DFT results

La2MoO5 in P4/m by r2SCAN+U → hole mass parallel to the c-axis 1.4 m_0
C28H32N2Si2 in P-1 by r2SCAN+rVV10 shifted to the HSE06 gap → refractive index in the long-wavelength limit 1.84, electronic dielectric constant 3.39, refractive index at 589 nm 1.95, birefringence Δn at long wavelengths 0.584, Δn at 589 nm 0.790, direct absorption edge (α = 1 μm⁻¹) 3.23 eV
RuRh2Zn in P4/mmm by r2SCAN → Ru-site V_zz -3.77 ×10²¹ V/m², asymmetry parameter of the electric field gradient at Ru 0.00, Ru quadrupolar coupling constant C_Q (absolute value) 42.0 MHz, maximum ruthenium nuclear quadrupole resonance (NQR) frequency 12.6 MHz, Rh-site V_zz 3.07 ×10²¹ V/m², asymmetry parameter of the electric field gradient at Rh 0.00
SrRu4Ge6 in I-42m by r2SCAN → Sr-site V_zz 7.05 ×10²¹ V/m², asymmetry parameter of the electric field gradient at Sr 0.00, Sr quadrupolar coupling constant C_Q (absolute value) 52.0 MHz, maximum strontium nuclear quadrupole resonance (NQR) frequency 8.67 MHz, Ru-site V_zz 5.84 ×10²¹ V/m², asymmetry parameter of the electric field gradient at Ru 0.50
K4GeO4 in P2_1/c by r2SCAN shifted to the HSE06 gap → index of refraction at 19° to the a-axis for a wavelength of 589 nm 1.63, n_b(589 nm) 1.63, RI at 589 nm (41° from the c axis) 1.64
MnCoGa2 in I4/mmm by r2SCAN → mean imaginary part of the interband dielectric function from 800 to 2500 nm 32
Ba6P3O in Cmc2_1 by r2SCAN+rVV10 → N_5d(E_F) of Ba in states/(eV·Ba atom) 0.28, N_3p(E_F) of P in states/(eV·P atom) 0.085, N_2p(E_F) of O in states/(eV·O atom) 0.024
La5Ga2Sn5 in C2/m by r2SCAN → mean atoms-in-molecules (AIM) charge on La 1.37 e, mean atoms-in-molecules (AIM) charge on Ga -0.66 e, mean atoms-in-molecules (AIM) charge on Sn -1.11 e
BaPo(BO3)2 in R-3 by r2SCAN → atomic volume 14 Å^3/atom
Ba2ScGeO6 in Fm-3m by r2SCAN → absorptive part of the interband relative permittivity at 0.5 eV 4.6, absorptive part of the interband relative permittivity at 0.75 eV 2.4, absorptive part of the interband relative permittivity at 1 eV 0.47, absorptive part of the interband relative permittivity at 1.25 eV 0.23, absorptive part of the interband relative permittivity at 1.5 eV 0.44, absorptive part of the interband relative permittivity at 2 eV 0.63
Y6CAs2 in P21/c by r2SCAN → mean atoms-in-molecules (AIM) charge on Y 1.13 e, mean atoms-in-molecules (AIM) charge on C -2.42 e, mean atoms-in-molecules (AIM) charge on As -2.19 e
MgIrCuGa in F-43m by r2SCAN → formation energy from the elements -0.3 eV/atom
K2CuH3 in Cmce by r2SCAN → n(K 3p) per atom summed over filled states 6.0, mean energy of the filled potassium 3p states measured from the valence band edge -14.27 eV, n(Cu 3d) per atom summed over filled states 9.8, mean energy of the filled copper 3d states measured from the valence band edge -1.41 eV, n(H 1s) per atom summed over filled states 1.5, mean energy of the filled hydrogen 1s states measured from the valence band edge -3.01 eV
Pd2PtSn4 in R-3m by r2SCAN → real part ε_1 of the complex permittivity for 633 nm light -2.8, ε_2 at 633 nm 20
K2TiH2F8 in P2_1/c by r2SCAN → mean Bader atomic volume of potassium 19.3 Å³, mean Bader atomic volume of titanium 6.5 Å³, mean Bader atomic volume of hydrogen 1.0 Å³, mean Bader atomic volume of fluorine 16.5 Å³
Ba3PrInS6 in R-3c by HSE06 (remark: 4f levels left out) → computed E_gap 3.3 eV
TiAu8Zn2 in C2/m by r2SCAN → mean Bader atomic volume of titanium 10.0 Å³, mean Bader atomic volume of gold 18.8 Å³, mean Bader atomic volume of zinc 11.5 Å³
Rb2SnTe2Se in P-1 by r2SCAN+rVV10 shifted to the HSE06 gap → index of refraction at 15° to the a-axis for a wavelength of 589 nm 2.25, RI at 589 nm (35° from the c axis) 2.45, RI at 589 nm (vibration direction 35° from b) 2.64
La3Ni in Pnma by r2SCAN → net spin moment 0.0 μB per atom
Pd4GaAl3 in R-3m by r2SCAN → free-carrier plasma frequency 7.92 eV, RMS Fermi velocity 10.8 ×10⁵ m/s, figure of merit ρ_0λ 8.60 ×10⁻¹⁶ Ω m², smallest principal plasma frequency 7.74 eV, highest plasma frequency ω_p in any direction 8.01 eV, electrical resistivity times electron mean free path (ρ·λ) for transport along the best axis 8.39 ×10⁻¹⁶ Ω m²
La2Cu3GaGe4 in P-4m2 by r2SCAN → 450 nm reflectance 55 %, 550 nm reflectance 56 %, 633 nm reflectance 55 %, 650 nm reflectance 55 %
K3NaFeCl6 in C2/c by r2SCAN+U+rVV10 → atomic volume 25 Å^3/atom; vs experimental value: K3NaFeCl6 (R-3c): volume = 26.28 Å³/atom (diffraction)
AcBrCl2 in Pm by r2SCAN+rVV10 → 11 component of the elastic stiffness tensor in Voigt notation 41.6 GPa, 12 component of the elastic stiffness tensor in Voigt notation 26.0 GPa, 13 component of the elastic stiffness tensor in Voigt notation 19.2 GPa, 22 component of the elastic stiffness tensor in Voigt notation 67.3 GPa, 23 component of the elastic stiffness tensor in Voigt notation 27.5 GPa, 33 component of the elastic stiffness tensor in Voigt notation 44.8 GPa
BaHg2Tl2 in P42/mnm by r2SCAN → absorptive part of the interband relative permittivity at 3 eV 12, absorptive part of the interband relative permittivity at 5 eV 2.9